DFT results

* C2H4N2O2 [P21/c], at 3 GPa: HLE17 (remark: doubtful) direction-averaged hole mass m_h (harmonic mean) 3.115 m_e
* Ga2Te5 (digallium pentatelluride) [No. 87], strained +3.38% in shear between [001] and [100]: r2SCAN (remark: doubtful) direction-averaged hole mass m_h (harmonic mean) 0.473 m_e
* PtS [P42/m], +0.75% shear strain between [100] and [001]: PBEsol (remark: doubtful: the gap is so narrow that the bands may be inverted) direction-averaged hole mass m_h (harmonic mean) 0.620 m_e
* C16H11N3 [No. 2]: HSE06+D3 (remark: doubtful) direction-averaged hole mass m_h (harmonic mean) 2.781 m_e
* ZnAl4As4Te [No. 160]: PBEsol direction-averaged hole mass m_h (harmonic mean) 0.281 m_e, arithmetic mean of the Voigt and Reuss shear moduli 35.67 GPa, aggregate Young's modulus Y (VRH) 90.96 GPa, second-order elastic constant C11 122.4 GPa, second-order elastic constant C12 43.51 GPa
* 2H-tungsten(IV) selenide [No. 194], strained +3.38% in shear between [11-20] and [1-100]: rev-vdW-DF2 direction-averaged hole mass m_h (harmonic mean) 0.894 m_e, strain energy per atom 5.639 meV/atom, σ_shear 2.588 GPa; vs measured: WSe2 (monolayer, P63/mmc): hole mass 0.45 m_e (monolayer, temperature dependence of Shubnikov-de Haas oscillation amplitude)
* AlGaS2Se [No. 36], +1.6% equibiaxial strain in (010), other strain components zero: r2SCAN+D3(BJ) direction-averaged hole mass m_h (harmonic mean) 0.781 m_e, strain energy per atom 5.528 meV/atom, mean biaxial stress (tension positive) 2.736 GPa
* fcc argon, pressure: 4 GPa: LDA (remark: doubtful) direction-averaged hole mass m_h (harmonic mean) 1.307 m_e
* NaAgTlAlS4 [No. 82], fixed CuAgTlAlS4 cell: mBJ direction-averaged hole mass m_h (harmonic mean) 1.775 m_e
* Rb2KAu3Bi2 [No. 166]: PBEsol direction-averaged hole mass m_h (harmonic mean) 0.405 m_e, arithmetic mean of the Voigt and Reuss shear moduli 7.57 GPa, aggregate Young's modulus Y (VRH) 20.07 GPa, second-order elastic constant C11 30.32 GPa, second-order elastic constant C12 11.76 GPa
* CdScPS [No. 160]: LDA direction-averaged hole mass m_h (harmonic mean) 1.626 m_e
* SrPtO3 [P6322], on the lattice of CaPtO3: r2SCAN+D3(BJ) direction-averaged hole mass m_h (harmonic mean) 1.915 m_e
* C5H10N2Te2 [No. 15], pressure: 2 GPa: r2SCAN+D4 (remark: doubtful: the cell isn't fully relaxed) direction-averaged hole mass m_h (harmonic mean) 0.833 m_e
* YLu2TaO7 [No. 63], fixed LaLu2TaO7 cell: r2SCAN direction-averaged hole mass m_h (harmonic mean) 1.564 m_e
* Ba2Ag4Sn2SeS5Te2 [P1]: vdW-DF direction-averaged hole mass m_h (harmonic mean) 0.497 m_e
* C14H6Br2O2 [P-1], at 2 GPa: rVV10 (remark: doubtful) direction-averaged hole mass m_h (harmonic mean) 3.672 m_e
* Sr2GaNbO6 [No. 87]: WC (remark: doubtful) direction-averaged hole mass m_h (harmonic mean) 1.440 m_e
* Cs2AuBi [No. 63], biaxial ε_∥ = +3%, (100) plane: HSE06 (remark: doubtful) direction-averaged hole mass m_h (harmonic mean) 1.262 m_e
* Y2ScInN4 [No. 47], fixed Y2ScGaN4 cell: PBEsol direction-averaged hole mass m_h (harmonic mean) 0.344 m_e
* Ag5Se2Cl [No. 12]: r2SCAN direction-averaged hole mass m_h (harmonic mean) 0.756 m_e
* Ag2ZnBr4 [Aem2], on the lattice of Ag2ZnCl4: PBEsol (remark: doubtful) direction-averaged hole mass m_h (harmonic mean) 0.967 m_e
* C8H14O4 [No. 1], pressure: 0.5 GPa: PBEsol+D3 (remark: doubtful) direction-averaged hole mass m_h (harmonic mean) 4.000 m_e
* Cd2Al2Se3Te2 [No. 164]: MGGAC direction-averaged hole mass m_h (harmonic mean) 0.773 m_e
* Rb3KCu2Sb2 [No. 6], under uniaxial strain of -2.4% in the [100] direction: r2SCAN (remark: doubtful) direction-averaged hole mass m_h (harmonic mean) 2.038 m_e